At the revPBE level, PbSiC₂ (P3m1) shows a calculated widest band gap in the vicinity of the Fermi level of 0.438 eV and a calculated energy separation between the highest filled and lowest empty states of 0.438 eV.
According to GGA-PBE, Li substituting for Zn (site 1 of 2) in Zn3V2O8 (Cmce) (1 in 6) has a calculated widest band gap in the vicinity of the Fermi level of 2.785 eV and a calculated energy separation between the highest filled and lowest empty states of 0.000 eV. In the lab, undoped Zn3V2O8 (Cmce) shows a band gap of 2.96 eV (powder, UV-vis absorption edge with integrating sphere).